[LAK] trigonal CoPdCu intermetallic (space group P-3m1, No. 164), (0001) plane strained biaxially by -1.5%: calculated bandgap = 0.0 eV
[DFT (PBEsol)] orthorhombic CsNO (space group Amm2, No. 38): calculated bandgap = 0.0 eV
[HSE06@PBE] tetragonal InGa3N4 (indium gallium nitride) (space group P-4m2, No. 115), (001) plane strained biaxially by +2.4%: calculated bandgap = 2.0 eV; vs observed: In0.25Ga0.75N (alloy, wurtzite, P63mc): band gap = 2.71 eV (film, spectroscopic ellipsometry)
[PBE0] rhombohedral Sc3GaO6 (scandium gallium oxide) (space group R3, No. 146): calculated bandgap = 7.1 eV
[DFT-LDA] AgAlPCl (space group R3m): calculated bandgap = 0.0 eV
[DFT (PBEsol)] tetragonal Mn5CdSe (manganese cadmium selenide) (space group P4/mmm, No. 123), (001) plane strained biaxially by +0.8%: calculated bandgap = 0.0 eV
[DFT (PBEsol)] tetragonal Co2HfSi2 (cobalt hafnium silicide) (space group I4/mmm, No. 139), +1.6% uniaxial strain parallel to [001]: calculated bandgap = 0.0 eV
[DFT-LDA] rhombohedral In3AlSbP3 (space group R3m, No. 160): calculated bandgap = 0.3 eV
[DFT-LDA] rhombohedral NbWCSi (space group R3m, No. 160): calculated bandgap = 0.0 eV
[HSE06@PBE] HfSiC2 (space group P3m1): calculated bandgap = 1.8 eV
[HSE06@PBE] H2CdGeO4 (space group Pm), -1% biaxial strain in the (001) plane: calculated bandgap = 3.1 eV
[HSE06 hybrid DFT] tetragonal RbFeBr4 (rubidium iron bromide) (space group P4/mmm, No. 123): calculated bandgap = 1.7 eV